DFT results

[PBE] ScInGaN3 (P3m1), Zn substituting for Ga, 1 in 4: a-axis lattice constant = 3.428 Å, lattice parameter c = 8.389 Å, mean distance between the dopant and its 4 nearest neighbours = 2.106 Å, atomic volume change ΔΩ/Ω_0 = 0.405 %
[r2SCAN] GeSi5 (Imm2, No. 44): a-axis lattice constant = 3.872 Å, lattice parameter b = 11.61 Å, lattice parameter c = 5.472 Å, ρ = 2.876 g/cc, avg. NN distance r_NN = 2.360 Å, shortest distance between non-H atoms = 2.353 Å
[r2SCAN] face-centered cubic Mg, substitutional Li atom (LiMg), sublattice concentration 1/27: a-axis lattice constant = 4.474 Å, mean distance between the dopant and its 12 nearest neighbours = 3.150 Å, atomic volume change ΔΩ/Ω_0 = -0.621 %
[PBEsol] Si6C5Ge (Pmm2, No. 25), Al substitutional on Si (AlSi) (site 3 of 4), sublattice concentration 1/24: a-axis lattice constant = 3.125 Å, lattice parameter b = 9.801 Å, lattice parameter c = 4.576 Å, mean distance between the dopant and its 4 nearest neighbours = 2.009 Å, atomic volume change ΔΩ/Ω_0 = 0.788 %
[PBEsol] TiO2 (P6222, No. 180), Er substitutional on Ti (ErTi), sublattice concentration 1/9: a-axis lattice constant = 5.766 Å, lattice parameter c = 6.341 Å, mean distance between the dopant and its 4 nearest neighbours = 2.044 Å, atomic volume change ΔΩ/Ω_0 = 3.975 %
[PBEsol] ordered Hf0.5Zr0.5N (R-3m, No. 166): a-axis lattice constant = 3.194 Å, lattice parameter c = 15.72 Å, ρ = 10.68 g/cc, avg. NN distance r_NN = 2.246 Å, shortest interatomic contact = 2.230 Å
[r2SCAN+rVV10] SnGe4STe4 (Cm, No. 8): a-axis lattice constant = 7.193 Å, lattice parameter b = 4.159 Å, lattice parameter c = 18.04 Å
[r2SCAN+D3(BJ)] ReMo3S7Te (P3m1, No. 156): a-axis lattice constant = 3.182 Å, lattice parameter c = 25.32 Å
[PBEsol] PdCo2 (P-3m1, No. 164), Ga substitutional on Co (GaCo), 25% gallium-substituted, -1% equibiaxial strain in (0001) ∥ cubic {111}: a-axis lattice constant = 2.562 Å, lattice parameter c = 6.307 Å, mean distance between the dopant and its 12 nearest neighbours = 2.565 Å, atomic volume change ΔΩ/Ω_0 = 0.994 %
[PBEsol] GeSiCSn (R3m, No. 160): a-axis lattice constant = 3.725 Å, lattice parameter c = 18.36 Å
[PBE] ordered Ge0.5Si0.5O2 (P21, No. 4), B substitutional on Si (BSi), sublattice concentration 1/4: a-axis lattice constant = 5.002 Å, lattice parameter b = 5.013 Å, lattice parameter c = 6.984 Å, mean distance between the dopant and its 4 nearest neighbours = 1.466 Å, atomic volume change ΔΩ/Ω_0 = -5.654 %
[PBEsol] In2Ga3As5 (Cm): a-axis lattice constant = 7.141 Å, lattice parameter b = 4.124 Å, lattice parameter c = 17.05 Å
[r2SCAN] Ga2In2PAs3 (R3m, No. 160), Ge substitutional on As (GeAs) (next to 1 Ga and 3 In), 16.7% Ge doping: a-axis lattice constant = 4.104 Å, lattice parameter c = 41.03 Å, mean distance between the dopant and its 4 nearest neighbours = 2.608 Å, atomic volume change ΔΩ/Ω_0 = 0.000 %
[PBEsol] GeSi3O8 (P-4), B substituting for Si (site 1 of 2), 1 in 6: a-axis lattice constant = 4.843 Å, lattice parameter c = 7.390 Å, mean distance between the dopant and its 4 nearest neighbours = 1.463 Å, atomic volume change ΔΩ/Ω_0 = -5.632 %
[PBEsol] ZnCdSSe (R3m, No. 160): a-axis lattice constant = 4.016 Å, lattice parameter c = 20.13 Å, ρ = 5.119 g/cc, avg. NN distance r_NN = 2.438 Å, shortest interatomic contact = 2.409 Å
[PBEsol] In2RuLi (Fm-3m, No. 225): a-axis lattice constant = 6.426 Å, ρ = 8.450 g/cc, avg. NN distance r_NN = 2.783 Å, shortest interatomic contact = 2.783 Å; vs observed: a = 6.439 Å (diffraction)
[PBE] Cd3HgTe4 (R3m), As substituting for Te (site 2 of 4), 6.25% As: a-axis lattice constant = 4.656 Å, lattice parameter c = 45.82 Å, mean distance between the dopant and its 4 nearest neighbours = 2.631 Å, atomic volume change ΔΩ/Ω_0 = -1.547 %
[PBE] TiTaSi4 (F222): a-axis lattice constant = 4.813 Å, lattice parameter b = 8.328 Å, lattice parameter c = 8.635 Å
[PBE] Ga3Lu (Pm-3m, No. 221): a-axis lattice constant = 4.221 Å, ρ = 8.483 g/cc, avg. NN distance r_NN = 2.985 Å, shortest interatomic contact = 2.985 Å; vs observed: a = 4.19 Å (cubic AuCu3-type, powder X-ray diffraction)
[PBE+D3(BJ)] ordered WS0.5Se1.5 (P3m1, No. 156): a-axis lattice constant = 3.247 Å, lattice parameter c = 12.62 Å
[PBEsol] TaYO4 (P21, No. 4), Hf substitutional on Y (HfY), sublattice concentration 1/4: a-axis lattice constant = 5.126 Å, lattice parameter b = 5.186 Å, lattice parameter c = 5.259 Å, mean distance between the dopant and its 7 nearest neighbours = 2.160 Å, atomic volume change ΔΩ/Ω_0 = -1.540 %
[PBE] B20 AlPt (P213, No. 198): a-axis lattice constant = 4.915 Å, ρ = 12.42 g/cc, avg. NN distance r_NN = 2.622 Å, shortest interatomic contact = 2.622 Å; vs observed: a = 4.855 Å (B20), density 12.8 g/cm³ (X-ray)
[PBEsol] FeNiCu (P3m1), Mn substituting for Fe, 1 in 9: a-axis lattice constant = 2.481 Å, lattice parameter c = 6.156 Å, mean distance between the dopant and its 12 nearest neighbours = 2.495 Å, atomic volume change ΔΩ/Ω_0 = 0.001 %
[PBEsol] TlGeF3, Zn substitutional on Tl (ZnTl) in a sheet, sublattice concentration 1/4: a-axis lattice constant = 4.585 Å, lattice parameter b = 5.593 Å, thickness excluding van der Waals radii = 5.664 Å, mean distance between the dopant and its 8 nearest neighbours = 2.572 Å, change in the in-plane area per atom = -6.401 %
[PBE] marcasite-type FeSe2 (Pnnm, No. 58) (remark: doubtful): a-axis lattice constant = 4.804 Å, lattice parameter b = 5.781 Å, lattice parameter c = 3.600 Å, ρ = 7.101 g/cc, avg. NN distance r_NN = 2.369 Å, shortest interatomic contact = 2.369 Å; vs observed: a = 4.783, b = 5.777, c = 3.579 Å (50 K, diffraction, on the paper's own axes), density 7.134 g/cm³ (300 K)
[PBEsol] Hg2CdSe3 (C2, No. 5): a-axis lattice constant = 7.262 Å, lattice parameter b = 4.300 Å, lattice parameter c = 9.741 Å
[LDA] Ti2LaKO6 (Amm2, No. 38): a-axis lattice constant = 7.747 Å, lattice parameter b = 5.447 Å, lattice parameter c = 5.447 Å
[r2SCAN] KTaO3 (Pm-3m): a-axis lattice constant = 3.990 Å; vs observed: a = 3.99 Å (cubic perovskite, 298 K)
[PBEsol] InGa5As6 (Pm): a-axis lattice constant = 7.018 Å, lattice parameter b = 4.053 Å, lattice parameter c = 9.925 Å, interaxial angle β in the conventional cell = 90.00 °
[PBEsol] ZrHfO4 (P2/c): a-axis lattice constant = 5.639 Å, lattice parameter b = 5.639 Å, lattice parameter c = 5.983 Å, ρ = 6.602 g/cc, avg. NN distance r_NN = 2.052 Å, interaxial angle β in the conventional cell = 118.1 °
[PBE] SnMg2SiN4 (I-4, No. 82), B substitutional on Si (BSi), sublattice concentration 1/4: a-axis lattice constant = 4.723 Å, lattice parameter c = 8.785 Å, mean distance between the dopant and its 4 nearest neighbours = 1.616 Å, atomic volume change ΔΩ/Ω_0 = -1.797 %
[r2SCAN] Zn3Al2SnO8 (Cm): a-axis lattice constant = 17.16 Å, lattice parameter b = 3.188 Å, lattice parameter c = 5.505 Å